Simulation summary

tetragonal Nb-Ru-Cu compound Nb$_{2}$RuCu (P4/mmm), -3% uniaxial strain along [001] by r2SCAN -> volume 15 A^3/atom
ScGaO3 (R32), at 4 GPa by PBE -> lattice parameter along the a axis 5.179 Å, lattice parameter c 13.99 Å, volumetric mass density 4.988 g/cm³, mean nearest-neighbour distance 2.002 Å, shortest O–neighbor distance in the first coordination shell 1.973 Å, longest O bond length in the first coordination shell 2.209 Å
MgCd4Se2Te3 (I-4m2) by PET-MAD-S 1.6 (machine-learned potential) -> elastic stiffness c44 20.02 GPa, Poisson's ratio (Hill) 0.349, longitudinal wave speed c$_{L}$ in a polycrystal 3.360 km s⁻¹, shear sound speed (polycrystalline) 1.616 km s⁻¹, Debye temperature Θ$_{D}$ from the average sound velocity 170.5 K
tetragonal Ge$_{3}$HfTi$_{2}$O$_{9}$ (P4mm) by HSE06 -> computed smallest direct gap 3.973 eV
orthorhombic zirconium tungsten oxide (ZrWO$_{5}$) (Pmm2), at 5 GPa by PBE -> longest Zr bond length in the first coordination shell 2.164 Å, volumetric change -6.871 %
CoAlO3 (R-3), at 3 GPa by AM05 (remark: doubtful) -> hole effective mass m$_{h}$* harmonically averaged over directions 4.243 m0
rhombohedral indium gallium arsenide (InGaAs$_{2}$) (R3m) by PET-OMAD-S+D3(BJ) (machine-learned potential) -> volume 25 A^3/atom
kochkarite (PbBi$_{4}$Te$_{7}$), +1.5% biaxial strain in the (0001) plane by PET-OMAD-S+D3(BJ) (machine-learned potential) -> volume 32 A^3/atom
tetragonal Ta-Nb-Ru compound TaNbRu$_{2}$ (I4/mmm) by PET-MAD-S 1.6 (machine-learned potential) (remark: doubtful: it relaxed to a cell whose proportions differ from the given one's by over 8%; without LO-TO splitting) -> highest optical phonon frequency at Γ 195 1/cm
Heusler MnCo$_{2}$Sb (Fm-3m) by PBEsol -> average v$_{F}$ 3.463 10⁵ m/s, maximum local spin moment 3.404 μ_B, ħω_p (directional average) 5.105 eV, ⟨ρλ⟩ (orientational average) 12.95 10⁻¹⁶ Ω m²
defect chalcopyrite manganese thiogallate, spins ferromagnetic by rSCAN (remark: doubtful: it includes the strain energy of another functional's geometry) -> heat of formation -0.9 eV atom⁻¹
trigonal AuAgBrI (P3m1) by PBE+D3(BJ) (remark: doubtful: the gap is so narrow that the bands may be inverted) -> hole effective mass m$_{h}$* harmonically averaged over directions 0.555 m0
orthorhombic tantalum ruthenium silicide (TaRuSi) (Ima2) by r2SCAN -> density of states within about 0.4 eV of the Fermi energy 0.648 states/eV per atom
Co3NiSi4 (R3) by GFN1-xTB (tight binding) -> volume 12 A^3/atom
tetragonal Th-Cu-Sn compound ThCu$_{2}$Sn$_{2}$ (P4/nmm), -2% biaxial strain in the (001) plane by PBEsol -> volume 20 A^3/atom
orthorhombic lead manganese chloride (PbMnCl$_{6}$) (Pmma) by r2SCAN (remark: doubtful: it includes the strain energy of another functional's geometry) -> heat of formation -1.0 eV atom⁻¹
monoclinic GeSiN$_{2}$O (Cc) by rev-vdW-DF2 (remark: doubtful: it includes the strain energy of another functional's geometry) -> heat of formation -1.1 eV atom⁻¹
trigonal Al$_{2}$NP (P3m1), -2.25% biaxial strain in the (10-10) plane, other dimensions held by PBE (remark: without LO-TO splitting) -> highest optical phonon frequency at Γ 669 1/cm
LaYAl2O6 (P4/mmm) by MACE-MPA-0 (machine-learned potential) -> isotropic shear modulus μ (Hill approximation) 123.3 GPa, aggregate Young's modulus Y (VRH) 305.3 GPa, elastic stiffness c11 333.6 GPa, elastic stiffness c12 126.9 GPa, elastic stiffness c13 122.1 GPa, elastic stiffness c33 338.6 GPa
Ti4AlN3 (P63/mmc), -3% uniaxial strain along [0001] by PET-MAD-S 1.6+D3(BJ) (machine-learned potential) -> volume 11 A^3/atom; vs experiment: unstrained Ti4AlN3 (P63/mmc): volume = 11.33 Å³/atom (diffraction)
monoclinic Cd$_{4}$HgS$_{2}$Te$_{3}$ (Cm), -2% biaxial strain in the (100) plane by MACE-MPA-0 (machine-learned potential) -> E(ε) − E(0) 4.711 meV per atom, avg. in-plane stress (+ = tension) -1.170 GPa
monoclinic Sn$_{2}$Ge$_{3}$Si$_{3}$ (Pm) by r2SCAN -> volume 25 A^3/atom
tetragonal La$_{2}$S$_{2}$Te (I4/mmm) by PBE+D3 -> hole effective mass m$_{h}$* harmonically averaged over directions 0.360 m0
orthorhombic LiSbSe$_{2}$ (Pmmm) by r2SCAN -> volumetric mass density 5.213 g/cm³, mean nearest-neighbour distance 2.762 Å
orthorhombic Mg-Ag compound MgAg$_{2}$ (Cmcm), at 8 GPa by PBEsol -> lowest optical phonon frequency at Γ (imaginary shown as negative) 74.14 1/cm
rhombohedral Cd$_{7}$S$_{4}$Se$_{3}$ (R3m) by Stillinger-Weber (force field) -> compression modulus 58 GPa
hexagonal AlBAs$_{2}$ (P-6m2) by PBE+D3(BJ) -> volume 21 A^3/atom
trigonal W$_{2}$SeTe$_{3}$ (P-3m1) by rev-vdW-DF2 -> volumetric mass density 9.493 g/cm³, mean nearest-neighbour distance 2.677 Å, lattice parameter along the a axis 3.476 Å, lattice parameter c 27.73 Å
tetragonal niobium dioxide (I4$_{1}$/amd), -1% biaxial strain in the (110) plane by r2SCAN -> lattice parameter along the a axis 4.010 Å, lattice parameter c 8.712 Å, volumetric mass density 5.924 g/cm³, mean nearest-neighbour distance 2.005 Å, shortest Nb–neighbor distance in the first coordination shell 2.005 Å, longest Nb bond length in the first coordination shell 2.140 Å; vs experiment: unstrained NbO2 (I41/a): density = 5.9 g/cm³ (single crystal, 293 K)
tetragonal yttrium indium nitride (YInN$_{2}$) (I4$_{1}$/amd) by SevenNet-l3i5 (machine-learned potential) -> elastic stiffness c44 87.78 GPa, Poisson's ratio (Hill) 0.266, longitudinal wave speed c$_{L}$ in a polycrystal 6.035 km s⁻¹, shear sound speed (polycrystalline) 3.407 km s⁻¹, Debye temperature Θ$_{D}$ from the average sound velocity 468.0 K
hexagonal indium gold telluride (InAuTe) (P6$_{3}$/mmc) by PBEsol -> lowest optical phonon frequency at Γ (imaginary shown as negative) -47.39 1/cm
tetragonal ScPb$_{2}$SbO$_{6}$ (P4/mmm), at 6 GPa by PBE -> volume 13 A^3/atom